When BaSrHf2O6 [R3m] is calculated with r2SCAN (remark: doubtful), the formation energy per atom is -3.63 eV atom⁻¹.
We ran PBE on In2PAs [R3m] and found that its formation energy per atom is -0.23 eV atom⁻¹.
We ran PBE on cubic palladium disulfide and found that its formation energy per atom is -0.20 eV atom⁻¹. When PdS2 (Pbca) is measured, the formation enthalpy is -81 kJ/mol (298 K, thermochemical tables).
When SnGe3C4 [P3m1] is calculated with PBEsol, the formation energy per atom is 0.52 eV atom⁻¹.
We ran PBE+U on Ho2VFeO6 [P21/c] and found that its formation energy per atom is -3.10 eV atom⁻¹.
When Sn3GeO8 [Pmm2] is calculated with MACE-MPA-0 (machine-learned potential), the formation energy per atom is -1.78 eV atom⁻¹.
When delafossite copper indium oxide is calculated with PBEsol, the formation energy per atom is -1.15 eV atom⁻¹.
We ran SevenNet-0 (machine-learned potential) on LuY2O4Cl [P4/mmm] and found that its formation energy per atom is -3.28 eV atom⁻¹.
When VSiC2 [P3m1] is calculated with LDA (remark: doubtful: it includes the strain energy of another functional's geometry), the formation energy per atom is 0.05 eV atom⁻¹.
We ran PBE on Pb2SSe [Imma] (remark: doubtful: it includes the strain energy of another functional's geometry) and found that its formation energy per atom is -0.53 eV atom⁻¹.
We ran MACE-MPA-0 (machine-learned potential) on Sr2ZrSnO6 [Pmm2] and found that its formation energy per atom is -2.85 eV atom⁻¹.
When MnFe3 [P4/mmm] is calculated with PBE (remark: doubtful: it includes the strain energy of another functional's geometry), the formation energy per atom is 0.09 eV atom⁻¹.
When BaPb2Sb2 [Cmc2_1] is calculated with PET-OMat-S (machine-learned potential), the formation energy per atom is -0.39 eV atom⁻¹.
When Mn2PtNi [Pmmm] is calculated with PET-OMat-S (machine-learned potential), the formation energy per atom is -0.20 eV atom⁻¹.
We ran LDA on Hg2STe [Pmmn] and found that its formation energy per atom is -0.23 eV atom⁻¹.
When B2NSb [Amm2] is calculated with PBE+D3(BJ), the formation energy per atom is 0.60 eV atom⁻¹.
We ran PBE on IrCo2NiAl4 [Pmm2] (remark: doubtful: it includes the strain energy of another functional's geometry) and found that its formation energy per atom is -0.65 eV atom⁻¹.
We ran SevenNet-l3i5 (machine-learned potential) on RbAsF6 [R-3] and found that its formation energy per atom is -2.48 eV atom⁻¹.
We ran PBE+D3(BJ) on Y2Se2HI [Pmm2] and found that its formation energy per atom is -1.59 eV atom⁻¹.
We ran PBE+D3(BJ) on Li3AuB4C4 [P2/m] (remark: doubtful: it includes the strain energy of another functional's geometry) and found that its formation energy per atom is -0.26 eV atom⁻¹.
When ZnHgSTe [Pmm2] is calculated with PBEsol, the formation energy per atom is -0.32 eV atom⁻¹.
We ran PBEsol on Sn5Si3 [P3m1] and found that its formation energy per atom is 0.18 eV atom⁻¹.
We ran PBEsol on Sn2GeSiO8 [R3m] and found that its formation energy per atom is -1.66 eV atom⁻¹.
We ran WC on Ni4GeSi3 [P2_1] (remark: doubtful: it includes the strain energy of another functional's geometry) and found that its formation energy per atom is -0.51 eV atom⁻¹.
We ran PBEsol on CaGeSi [R3m] and found that its formation energy per atom is -0.46 eV atom⁻¹.
We ran r2SCAN on InAlO3 [R3c] and found that its formation energy per atom is -2.52 eV atom⁻¹.
When Hf2SiN4 [Fd-3m] is calculated with rSCAN, the formation energy per atom is -1.42 eV atom⁻¹.
When Hf2GeSiO8 [I-4] is calculated with SevenNet-l3i5+D3(BJ) (machine-learned potential), the formation energy per atom is -2.94 eV atom⁻¹.
When Ag2P2S3Te3 [Cm] is calculated with PBE+D3(BJ) (remark: doubtful: it includes the strain energy of another functional's geometry), the formation energy per atom is -0.10 eV atom⁻¹.
We ran r2SCAN on BaSrRuTiO6 [F-43m] (remark: doubtful: it includes the strain energy of another functional's geometry) and found that its formation energy per atom is -2.76 eV atom⁻¹.
We ran r²SCAN+rVV10 on CaZnGeAs2 [P-6m2] and found that its formation energy per atom is -0.48 eV atom⁻¹.
When SnMg3Hf4O12 [Im-3] is calculated with MACE-MPA-0 (machine-learned potential), the formation energy per atom is -3.11 eV atom⁻¹.